PtTe [P-3m1] | r2SCAN+D4 | calculated energy band gap: 0.00 eV; vs expt.: PtTe (R-3m): band gap 0 eV (a metal, no gap)
K8Ag4InAl3As8 [P222] | DD-r2SCANH with spin-orbit coupling | calculated energy band gap: 1.56 eV
MoRe3Os4 [P-6m2] | DFT (r2SCAN) | calculated energy band gap: 0.00 eV
Ca2Ta2O7 [Imma] | G0W0 with spin-orbit coupling | calculated energy band gap: 5.33 eV